First-principles data

We ran PET-MAD-S 1.6 (machine-learned potential) on AgKSiF$_{6}$ in P312 and found that its atomic volume is 15.9 Å^3/atom.
We ran HSE06 on Zr$_{2}$WHfC$_{4}$ in Pmmm and found that its atomic volume is 11.9 Å^3/atom.
When Bi$_{2}$GeO$_{5}$ in Cmc2$_{1}$ (biaxially strained by +3% in the (001) plane) is calculated with r2SCAN, the atomic volume is 15.4 Å^3/atom. In the lab, unstrained Bi2GeO5 (Cmc21) shows a volume of 14.46 Å³/atom (diffraction).
When L12 SnNi$_{3}$ in Pm$\bar{3}$m is calculated with LDA, the atomic volume is 12.0 Å^3/atom. Measurements on SnNi3 (Pm-3m) find a volume of 13.03 Å³/atom (diffraction).
When SiC in C2/m is calculated with GFN1-xTB (tight binding), the atomic volume is 11.6 Å^3/atom. In the lab, SiC (24-layer polytype, R3m) shows a volume of 10.37 Å³/atom (diffraction).
We ran PET-MAD-S 1.6+D3(BJ) (machine-learned potential) on Al3P2Sb in P-4m2 and found that its atomic volume is 22.9 Å^3/atom.
When RhZr in Cmcm is calculated with PET-OMat-S (machine-learned potential), the atomic volume is 18.3 Å^3/atom. Experiment gives RhZr (Pm-3m) a volume of 17.89 Å³/atom (diffraction).
When Ni$_{5}$Fe in Cmmm is calculated with r2SCAN, the atomic volume is 10.7 Å^3/atom.